C10H4Br4N2 (P-1): calculated and measured properties

Volume. Calculations give 15.16 Å³/atom with r²SCAN+rVV10. In the lab it is 15.48 Å³/atom (110 K, diffraction).